First-principles data

Calculations on an orthorhombic Ca7Ge3N2(100) slab (Cmmm) with r²SCAN yield a surface energy σ of 0.64 J/m2. Calculations on monoclinic SnRbCsS3 (C2/m) with r²SCAN+rVV10 yield a formation energy per atom of -1.14 eV/atom. With r²SCANh, we obtain for monoclinic TiMgTb2O6 (P2_1/c) a V/N of 11.3 Å³/atom. With r²SCAN, we obtain for tetragonal Sc4GeSe3 (I4/mmm) a hyperbolic bandwidth of 0.00 eV, a CIELAB chroma of 1, a L* of 65, a CIELAB a* of -1, a b* value of 0.0 and a lowest of the three principal plasma energies of 3.49 eV. Calculations on rhombohedral AlCdAsSe (R3m) (temperature: 300, bands: hse06, carriers: electrons, doping: 19) with perturbation theory (r²SCAN) yield a high-frequency dielectric constant ε∞ used in the AMSET calculation of 7.4. With derived from Eliashberg theory (on r²SCAN's linear response, with PBEsol's spin-orbit correction), we obtain for cubic Sn3Ru4Sc (Im-3m) (spin-orbit: if heavy) a clean-limit depairing current density of 0.00 MA/cm². Calculations on orthorhombic GaCuSeS (Pmm2) with r²SCAN yield a V/N of 20.1 Å³/atom. Calculations on Y8ZrN6 (R-3) with r²SCAN yield an intraband plasma energy at the r2SCAN level of 3.06 eV, a 300 K resistivity of 8-nm-wide square nanowires calculated with the r²SCAN functional of 44.3 micro-ohm cm, a r2SCAN electron-phonon resistivity at 77 K in the Ziman approximation of 3.40 micro-ohm cm, a Drude scattering time τ at 300 K of 13.9 fs, a temperature coefficient of the phonon-limited resistivity at 300 K in r2SCAN of 0.421 % per K and a resistivity ratio of the least conductive to the most conductive direction at the r2SCAN level of 5.73. With r²SCAN, we obtain for tetragonal Gd2Ba3O7 (I4/mmm) a mass per unit volume of 6.52 g/cm^3, an E_hull (compound itself excluded from the hull) of 100 meV/atom, an atomization energy per atom of 5.75 eV/atom and a DOS(EF) of 0.12 per eV per atom. With r²SCAN, we obtain for tetragonal AgKSe (P4/nmm) a V/N of 26.1 Å³/atom. When it is measured, the volume is 25.84 Å³/atom (diffraction). Calculations on monoclinic GaIn2BiS6 (P2_1/m) with r²SCAN+rVV10 yield a rigidity modulus of 25 GPa and an E of 62 GPa. Calculations on TbCuAl (P-62m) with r²SCAN yield a principal plasma energy ratio ħω_p,mid/ħω_p,max of 0.75, a solar absorptivity of a planar surface of 43 %, a daylight transmittance at a film thickness of 200 nm of 0.00 %, a plasmonic figure of merit −ε′/ε″ at 555 nm of 0.03, a reflectance R at λ = 555 nm of 53 % and a variation of reflectance R with polarisation at 555 nm of 1 points. With TASK, we obtain for tetragonal In2GeTe (I-42d) a calculated bandgap energy of 0.65 eV. With Boltzmann equation in the hybrid HSE06, we obtain for tetragonal InHg2AgTe4 (I-42m) (temperature: 300) (remark: k-mesh untested) a HSE06-BTE ⟨κl⟩ at 300 K of 1.32 W/m-K, a smallest principal value of the HSE06 BTE lattice thermal conductivity tensor at 300 K of 1.24 W/m-K and a κL anisotropy (max/min) at 300 K from the HSE06 phonon BTE of 1.10. With r²SCAN, we obtain for a monoclinic ZnAgSr3(101) slab (P2_1/m) a surface energy σ of 0.47 J/m2. With perturbation theory (r²SCAN), we obtain for orthorhombic AlKH2 (Cmcm) a high-frequency dielectric constant ε∞ used in the AMSET calculation of 5.0. Calculations on Ge3TeSe2 (P3m1) with AMSET without the carriers' screening of phonons (r²SCAN's bands fitted to HSE06's, with spin-orbit coupling) yield a Seebeck coefficient calculated with AMSET at 600 K and a hole concentration of 10¹⁹ cm⁻³ of 365 μV K⁻¹, an inverse hole lifetime due to polar phonons in the impurity-free crystal at 600 K of 64.6 per ps and a relative contribution of polar optical phonons to hole scattering in the pure crystal at 600 K of 66 %. Calculations on Ti2Mn (I4/mmm) with r²SCAN yield a V/N of 14.7 Å³/atom. With r²SCAN+rVV10, we obtain for Cs2RbErO3 (C2/m) a mass per unit volume of 5.41 g/cm^3 and an E_hull (compound itself excluded from the hull) of 73 meV/atom. With r²SCAN, we obtain for cubic Ta3ZrN4 (Pm-3m) a lowest of the three principal plasma energies of 10.00 eV, a principal plasma energy ratio ħω_p,mid/ħω_p,max of 1, a solar absorptivity of a planar surface of 8 %, a daylight transmittance at a film thickness of 10 nm of 35 %, a plasmonic figure of merit −ε′/ε″ at 633 nm of 4.77 and a reflectance R at λ = 633 nm of 92 %. Calculations on orthorhombic Ga3Pd5 (Pbam) (compare: mixture) with GGA-PBEsol yield a V_PBEsol of 14.30 Å³/atom and an energy of formation ΔEf (GGA-PBEsol) of -0.666 eV/atom. As measured, it has a volume of 14.35 Å³/atom (diffraction). With Boltzmann equation in PET-MAD, on a structure that the potential relaxed and DFT didn't, we obtain for Mg4Te3Se (P-4m2) (temperature: 300) an off-diagonal share of the lattice thermal conductivity at 300 K in an MLIP-based BTE calculation of 0.71 %, a 4-phonon scattering normalised by total scattering for heat-transporting modes at 300 K (phonon Boltzmann equation, MLFF) of 13.8 %, a phonon MFP at 50% of cumulative κL at 300 K from the Boltzmann transport equation with an MLIP of 131.5 nm, a MLIP lattice thermal conductivity in the a direction at 300 K from the phonon BTE of 12.09 W/m-K, a lattice contribution to the thermal conductivity along b at 300 K (Boltzmann transport, ML interatomic potential) of 12.09 W/m-K and a κL along c at 300 K (MLIP-BTE) of 10.99 W/m-K. With r²SCAN, we obtain for Sc3Mg2Pd3 (P63/mcm) a r2SCAN electron-phonon resistivity at 300 K in the lowest-resistivity direction, including any SOC correction of 60.84 micro-ohm cm. With G0W0 with spin-orbit coupling, we obtain for Lu2O2Se (P-3m1) a calculated bandgap energy of 3.49 eV.